DFT results

Compound & Symmetry & Case & Functional & Volume [Å³/atom] & measured \\
\hline
trigonal BaSi2 & P-3m1 & -1.5% biaxial strain in the (10-10) plane & HSE & 24.8 & unstrained BaSi2 (P-3m1): volume = 25.20 Å³/atom (diffraction) \\